First-principles data

* CoPdGe (P3m1): MACE-MPA-0 (machine-learned potential) elastic stiffness coefficient c44 40.52 GPa, Voigt-Reuss-Hill Poisson ratio ν_VRH 0.380, longitudinal acoustic velocity (polycrystalline average) 4.333 km/s, transverse wave speed c_T in a polycrystalline solid 1.905 km/s, elastic Debye temperature θ_D 265.3 K
* trigonal CsAu3PCl (P3m1, no. 156): PET-MAD-S 1.6+D3(BJ) (machine-learned potential) (remark: doubtful: it relaxed to a cell whose proportions differ from the given one's by over 8%) elastic stiffness coefficient c44 11.18 GPa
* Mo9PtCoCu (P4mm): MACE-MPA-0 (machine-learned potential) elastic stiffness coefficient c44 79.56 GPa, Voigt-Reuss-Hill Poisson ratio ν_VRH 0.408, longitudinal acoustic velocity (polycrystalline average) 5.228 km/s, transverse wave speed c_T in a polycrystalline solid 2.058 km/s, elastic Debye temperature θ_D 282.1 K
* W (Im-3m): DFT (r2SCAN) elastic stiffness coefficient c44 146.5 GPa, Voigt-Reuss-Hill Poisson ratio ν_VRH 0.292, longitudinal acoustic velocity (polycrystalline average) 5.288 km/s, transverse wave speed c_T in a polycrystalline solid 2.866 km/s, elastic Debye temperature θ_D 380.0 K; vs experiment: C44 151.4 GPa (single crystal), Poisson's ratio 0.28 (polycrystal, 295 K), longitudinal speed of sound 5.41 km/s (bulk (plate) velocity, drawn), transverse speed of sound 2.89 km/s (polycrystal, 295 K), Debye temperature 310 K (bcc, mean value)
* tetragonal Li2BaGa2 (I4/mmm, no. 139): PET-OMAD-S (machine-learned potential) elastic stiffness coefficient c44 11.02 GPa
* tetragonal HfTaO4 (P4/mmm, no. 123): SevenNet-0 (machine-learned potential) elastic stiffness coefficient c44 56.92 GPa, Voigt-Reuss-Hill Poisson ratio ν_VRH 0.349, longitudinal acoustic velocity (polycrystalline average) 5.814 km/s, transverse wave speed c_T in a polycrystalline solid 2.798 km/s, elastic Debye temperature θ_D 424.8 K
* wurtzite indium arsenide: DFT (PBEsol) (remark: doubtful) elastic stiffness coefficient c44 20.96 GPa, Voigt-Reuss-Hill Poisson ratio ν_VRH 0.311, empirical Vickers hardness estimate 3.690 GPa, longitudinal acoustic velocity (polycrystalline average) 3.988 km/s, transverse wave speed c_T in a polycrystalline solid 2.087 km/s, elastic Debye temperature θ_D 228.7 K; vs experiment: InAs (F-43m): Poisson's ratio 0.3, nanoindentation hardness 5 GPa, longitudinal speed of sound 4.35 km/s, transverse speed of sound 2.35 km/s; InAs (sphalerite, F-43m): Debye temperature 262 K (0 K)
* Al2PAs (P3m1): GFN1-xTB (tight binding) elastic stiffness coefficient c44 27.61 GPa, Voigt-Reuss-Hill Poisson ratio ν_VRH 0.296, empirical Vickers hardness estimate 4.900 GPa, longitudinal acoustic velocity (polycrystalline average) 6.020 km/s, transverse wave speed c_T in a polycrystalline solid 3.243 km/s, elastic Debye temperature θ_D 387.6 K
* tetragonal YScN2 (P4/mmm, no. 123): DFT (PBEsol) elastic stiffness coefficient c44 140.9 GPa
* rhombohedral ordered InTe0.5Se0.5 (R3m, no. 160): PBE+D3(BJ) elastic stiffness coefficient c44 11.04 GPa
* rhombohedral ScInAl2Se6 (R3, no. 146): MACE-MPA-0 (machine-learned potential) elastic stiffness coefficient c44 22.29 GPa, Voigt-Reuss-Hill Poisson ratio ν_VRH 0.325, longitudinal acoustic velocity (polycrystalline average) 4.326 km/s, transverse wave speed c_T in a polycrystalline solid 2.203 km/s, elastic Debye temperature θ_D 258.1 K
* tetragonal FeNiO2 (P4/mmm, no. 123): MACE-MPA-0 (machine-learned potential) elastic stiffness coefficient c44 80.35 GPa, Voigt-Reuss-Hill Poisson ratio ν_VRH 0.342, longitudinal acoustic velocity (polycrystalline average) 6.993 km/s, transverse wave speed c_T in a polycrystalline solid 3.425 km/s, elastic Debye temperature θ_D 527.3 K